At the r²SCAN level, RbRu$_{2}$O$_{6}$ [P6$_{3}$/mcm, #193] shows an atomic volume of 16.1 Å³ per atom.
According to r2SCAN+rVV10, VGa$_{3}$ [I4/mmm, #139] has an atomic volume of 14.2 Å³ per atom.
At the r²SCAN level, Ta$_{2}$FeNiGe$_{2}$ [I$\bar{4}$2d, #122] shows an atomic volume of 15.3 Å³ per atom.
At the r²SCAN level, Sc$_{3}$CrO$_{6}$ [R$\bar{3}$, #148] shows an atomic volume of 11.3 Å³ per atom.
At the r2SCANh level, Ge11Si13As2S52 [P1] shows an atomic volume of 23.3 Å³ per atom.
According to r²SCAN, LiCdInO3 [Imm2] has an atomic volume of 11.8 Å³ per atom.
At the r2SCAN+rVV10 level, Ba5BeB2N6 [I4/mmm] shows an atomic volume of 19.5 Å³ per atom.
According to r2SCAN+rVV10, Cd$_{14}$TiTe$_{16}$ [P$\bar{4}$2m, #111] has an atomic volume of 34.8 Å³ per atom.
According to r2SCAN+rVV10, Sc$_{6}$Ge$_{7}$Br [Cmcm, #63] has an atomic volume of 19.2 Å³ per atom.
According to r²SCAN, MgRhSi [Pnma, #62] has an atomic volume of 15.3 Å³ per atom.
At the r²SCAN level, CdInO$_{2}$ [R$\bar{3}$m, #166] shows an atomic volume of 15.6 Å³ per atom.
According to r²SCAN, TiCoGe [F$\bar{4}$3m, #216] has an atomic volume of 14.8 Å³ per atom.
According to r2SCAN+U, CsNaMnAs$_{2}$O$_{6}$ [P2$_{1}$/c, #14] has an atomic volume of 18.5 Å³ per atom.
According to r2SCANh, CaTa2O6 [Pm-3] has an atomic volume of 13.0 Å³ per atom. In experiments on CaTa2O6 (Pnma), the volume is 12.41 Å³/atom (diffraction).
According to r²SCAN, Hf$_{3}$V$_{6}$C$_{8}$ [P$\bar{3}$1m, #162] (no spin) has an atomic volume of 10.7 Å³ per atom.
At the HSE06 level, rock-salt RbI [Fm$\bar{3}$m, #225] shows an atomic volume of 51.7 Å³ per atom. In experiments on it, the volume is 49.47 Å³/atom (diffraction).